Calculated properties

2H-tungsten(IV) telluride by HSEsol → calculated E_g^dir 1.364 eV
cubic ordered Zr0.5Ti0.5O2 in F-43m, no. 216, at the lattice parameters of GeTiO4 by r²SCAN → calculated E_g^dir 5.463 eV [lab value: unstrained Zr0.5Ti0.5O2 (alloy, Pbcn): band gap = 3.65 eV (diffuse reflectance at room temperature)]